Within PBEsol, chalcopyrite copper gallium telluride (No. 122) (uniaxial strain ε = +2% along [100]) is found to have a volume per atom of 26.9 Å³/atom.

Within HSE06, Cd2HgBe2S5 (No. 160) is found to have a theoretical E_gap of 2.00 eV.

Mg2Sc2Co (No. 139) was studied in PBEsol, where its mean density of states in a window of roughly ±0.4 eV centred on E_F equals 0.629 states/eV per atom, its degree of spin polarisation around E_F equals 1.05 % and its largest on-site spin moment equals 0.704 μ_B.

AuNCO (No. 11) was studied in HSE06+D3, where its theoretical E_gap equals 3.84 eV.

ZrAl2B6 (No. 166) was studied in HSE06, where its theoretical E_gap equals 0.00 eV.

Within PBEsol, SrMg4AsP7 (No. 1) (remark: doubtful) is found to have a total (electronic + ionic) dielectric constant of 23.8.

ruthenium diselenide (RuSe2) (No. 136) was studied in MACE-MPA-0 (machine-learned potential) (remark: without LO-TO splitting), where its highest optical phonon frequency at Γ equals 251 1/cm.

Experiment gives Ti3AlC (Pm-3m) a Poisson's ratio of 0.25 (powder). Within PBEsol, Ti3AlC (Pm-3m) is found to have a Poisson's ratio (Voigt–Reuss–Hill average) of 0.228, an aggregate compressional wave velocity V_P of 8.495 km s⁻¹, a v_t (polycrystal) of 5.040 km s⁻¹ and a θ_D from elastic constants of 686.4 K.